1. GdNi2As2 (P4/nmm): DFT (r2SCAN) volume 16.1 Å³ per atom
2. NaInPo2 (I-42d): DFT (PBE) volume 43.2 Å³ per atom
3. LiV2H4 (C2/m): DFT (r2SCAN) volume 7.9 Å³ per atom
4. La2GaGe2 (Cmcm): DFT (r2SCAN) volume 25.0 Å³ per atom
5. K2LiCrBr6 (P-3m1): r2SCAN+rVV10 volume 28.3 Å³ per atom
6. KScF4 (potassium scandium tetrafluoride) (Amm2): DFT (r2SCAN) volume 17.3 Å³ per atom [experimental value: KScF4 (C2/m): volume 16.71 Å³/atom (293 K, diffraction)]
7. Li3Al3Sb2As2 (F-43m): DFT (r2SCAN) volume 22.1 Å³ per atom
8. Li2CuO2 (dilithium cuprate) (C2/m): DFT (r2SCAN) volume 9.2 Å³ per atom [experimental value: Li2CuO2 (Immm): volume 9.85 Å³/atom (diffraction)]
9. KWSbO6 (Cmc21): DFT (r2SCAN) volume 14.0 Å³ per atom
10. GdNiC2 (Amm2): DFT (LDA) volume 11.8 Å³ per atom
11. beta-cadmium monouranate: DFT (PBE) volume 14.7 Å³ per atom [experimental value: volume 14.09 Å³/atom (diffraction)]
12. C28P10SCl6 (P3): r2SCAN+rVV10 volume 15.7 Å³ per atom
13. Tl2SiCl6 (P63mc): r2SCAN+rVV10 volume 24.5 Å³ per atom
14. Cs2TlGaF6 (R3): DFT (r2SCAN) volume 20.3 Å³ per atom
15. Tl4PbO3 (R3m): DFT (r2SCAN) volume 23.5 Å³ per atom
16. BaF2 (P42/mnm): hybrid DFT (HSE06) volume 24.0 Å³ per atom [experimental value: BaF2 (Fm-3m): volume 19.86 Å³/atom (diffraction)]
17. LiSrSF (P4/nmm): HSEsol volume 16.9 Å³ per atom
18. Na2IrO4 (C2/c): r2SCAN+rVV10 volume 12.8 Å³ per atom
19. LiAuCl2 (P63/mmc): r2SCAN+rVV10 volume 20.6 Å³ per atom
20. K4Pb3Bi3Se10 (C2/m): r2SCAN+rVV10 volume 29.6 Å³ per atom
21. Mn4Ni3Pt (I4/mmm): DFT (r2SCAN) volume 12.7 Å³ per atom
22. double perovskite Ba2ZnMoO6: r2SCAN+U volume 13.3 Å³ per atom
23. GdNiZnGa3 (Cmcm): r2SCAN+rVV10 volume 16.5 Å³ per atom
24. MgRhF7 (Imma): DFT (r2SCAN) volume 14.4 Å³ per atom